Simulation summary

crystal & symmetry & case & theory & remark & result & experiment \\
\hline
MgZn2O3 & Cm & +3.6% biaxial strain in the (100) plane & r2SCAN & - & average electron effective mass 0.25 m_e & - \\
NbWSSe3 & P3m1 & - & PBE & doubtful: it includes the strain energy of another functional's geometry & ΔH_f -0.74 eV/atom & - \\
AgGaSeTe & Cc & -1.2% biaxial strain in the (001) plane & PBE & - & calculated direct gap E_g,dir 0.336 eV & - \\
VW3 & Cmmm & +1% biaxial strain in (001), no Poisson relaxation & PET-MAD-S 1.6 (machine-learned potential) & - & elastic strain energy 4.834 meV per atom; average of the two in-plane principal stresses (tension taken as positive) 4.963 GPa & - \\
α-Bi2Pd & C2/m & initial structure: C2/m & r²SCAN+D3(BJ) & - & shortest Pd–X distance (X any atom) 2.845 Å & - \\
Ga4P & P-43m & - & PBE & doubtful: it includes the strain energy of another functional's geometry & ΔH_f 0.14 eV/atom & - \\
wurtzite gallium mononitride & P63mc & +2.4% isotropic strain within the (0001) plane & PBE & - & lowest zone-center optical phonon frequency (negative if imaginary) 137.3 cm-1 & - \\
FeCo2Ni3 & P4mm & - & r2SCAN & - & near-Fermi-level density of states (DOS, window half-width ≈ 0.2 eV) 0.834 states/eV per atom; spin polarization near the Fermi level -70.27 %; largest atomic spin magnetic moment 2.827 Bohr magnetons & - \\
BaCoOSe & Cmcm & - & PBE & - & near-Fermi-level density of states (DOS, window half-width ≈ 0.2 eV) 0.526 states/eV per atom; spin polarization near the Fermi level -76.37 %; largest atomic spin magnetic moment 2.151 Bohr magnetons & - \\
GeSiO4 & I-4m2 & - & PBEsol & - & crystal density 4.710 g/cm³; average nearest-neighbor distance 1.802 Å; a-axis lattice constant 3.621 Å; lattice constant c 8.857 Å; avg. NN distance at the Ge site (6 neighbors) 1.878 Å & - \\
MgCuO2 & P-6m2 & - & MACE-MPA-0 (machine-learned potential) & - & lowest zone-center optical phonon frequency (negative if imaginary) 172.1 cm-1 & - \\
rhombohedral elemental antimony & R-3m & -2% isotropic strain within the (0001) plane & PBEsol & - & lattice strain Δd/d_0 of the (0001) planes 2.352 % & - \\
ZnTe & F-43m & - & LAK & - & calculated direct gap E_g,dir 1.749 eV & band gap = 2.2 eV (sphalerite) \\
3C-barium ruthenium trioxide & - & P = 4 GPa & LDA & without LO-TO splitting & ω_max(Γ) 584 cm-1 & BaRuO3 (9-layer polytype, R-3m) at ambient pressure: highest zone-centre phonon = 625 cm⁻¹ (single crystal, 300 K, Raman scattering) \\
BeAl & P-6m2 & P = 4 GPa & LDA & - & volume 11.9 Å³/atom & - \\
lead zirconate titanate 50/50 (Pb2ZrTiO6) & R3m & +1.6% isotropic strain within the (0001) plane & PBEsol & - & a-axis lattice constant 5.798 Å; lattice constant c 13.99 Å; crystal density 7.940 g/cm³; average nearest-neighbor distance 2.062 Å; d_min(O–first shell) 1.899 Å; first-shell O bond distance (max.) 2.084 Å & - \\